Calculated properties

At the r2SCAN+rVV10 level, TlF (thallous fluoride) [Pmmn] (remark: without LO-TO splitting) shows a highest zone-center phonon frequency of 215 cm-1.
At the r²SCAN level, Os2ReSn3Zr3 [P-62m] shows a density of 11.57 g/cm³, an energy above competing phases of 69 meV/atom, a cohesive energy of 5.94 eV/atom and a states at Fermi level of 0.41 per eV per atom.
At the r²SCAN level, ordered Hf0.5Ti0.5O2 [I-4m2] (remark: without LO-TO splitting) shows a highest zone-center phonon frequency of 683 cm-1.
Experimentally, LiMnO4 (Cmcm) has a volume of 12.27 Å³/atom (diffraction). At the r²SCAN level, LiMnO4 (lithium permanganate) [Cmcm] shows a volume of 12 Å³/atom.
According to r²SCAN, CaLaSi4Tc4 [P4/nmm] has a volume of 18 Å³/atom.
At the r2SCAN+rVV10 level, Hg3O2Cl2 [P21/c] shows a formation energy of -0.6 eV/atom.
At the r2SCAN+rVV10 level, PtRb2Se2 [Immm] shows a computed least direct gap of 1.88 eV.
At the HSE level, BaO6TeTi [P312] shows a computed least direct gap of 4.24 eV, a density of 5.01 g/cm³ and an energy above competing phases of -45 meV/atom.
At the r²SCAN level, ScCrC2 [P63/mmc] shows a formation energy of -0.4 eV/atom.
At the r²SCAN level, Ba2LuCuO4 [P4/mmm] shows a net magnetic moment of 0.0 μB/atom.
At the r²SCAN level, Ca2CdLi6O6 [R-3] shows a hole mass in the heaviest direction of 8.90 mₑ, a holes' distance to the next band at their edge of 0.10 eV, an electrons' least distance to the next band, among the states near their edge of 2.58 eV and a holes' least distance to the next band, among the states near their edge of 0.00 eV.
According to r2SCAN+rVV10, CuLu2Te4Tl [R3m] (remark: without LO-TO splitting) has a highest zone-center phonon frequency of 184 cm-1.